DFT results

According to r2SCAN+rVV10, TcSb2 in Pnnm has a net magnetic moment μ of 0.3 Bohr magnetons per atom.
At the r2SCAN meta-GGA level, half-Heusler ScAuSn shows an incompressibility of 101 GPa.
According to r2SCAN meta-GGA, Gd2CTe in P63/mmc has a net magnetic moment μ of 0.0 Bohr magnetons per atom.
At the r2SCAN+rVV10 level, Na2AuSb in Cmcm shows a V/N of 25 A^3/atom. In experiments on Na2AuSb (Cmcm), the volume is 25.62 Å³/atom (diffraction).